First-principles data

Q: What does LDA give for Pb2MgS3 (space group #164)?
A: The volume is 22.2 Å³ per atom.

Q: What does PBEsol give for ordered In0.5Al0.5P0.5Sb0.5 (space group #8)?
A: The formation energy is -0.19 eV per atom.

Task: estimate the PET-OMat-S (machine-learned potential) result for ordered In0.25Ga0.75As0.25Sb0.75 (space group #160) ((0001) biaxial strain, ε_∥ = -4.5%, ε_⊥ = 0) (remark: without LO-TO splitting).
Answer: highest zone-center phonon frequency 257 cm⁻¹

Task: estimate the PBEsol result for GeTe (space group #194).
Answer: elastic constant C13 44.44 GPa, elastic constant C33 94.16 GPa, elastic constant C44 47.56 GPa, Poisson's ratio (Hill average) 0.280, longitudinal speed of sound in a polycrystal 3.728 km/s and transverse speed of sound in a polycrystal 2.062 km/s
Experimentally, GeTe (R3m) has a longitudinal speed of sound of 3.3 km/s (polycrystal, resonant ultrasound spectroscopy) and a transverse speed of sound of 1.8 km/s (polycrystal, resonant ultrasound spectroscopy). Experimentally, GeTe (rhombohedral, R3m) has a Poisson's ratio of 0.25 (ceramic, 300 K, derived from ultrasonic sound velocities).

Task: estimate the HSE06 result for Pb3Sn3S2Se4 (space group #164).
Answer: calculated smallest direct gap 0.200 eV

Task: estimate the HSE06 result for CaLiScIn (space group #216) (with the lattice vectors of CaMgScIn).
Answer: lowest optical phonon at the zone centre (negative if imaginary) 124.2 cm⁻¹

Task: estimate the PET-OMat-S (machine-learned potential) result for V2TiO5 (space group #63).
Answer: lowest optical phonon at the zone centre (negative if imaginary) 124.8 cm⁻¹

Task: estimate the AM05 result for Sr3SiO5 (space group P-43m).
Answer: mean electron effective mass 0.43 electron masses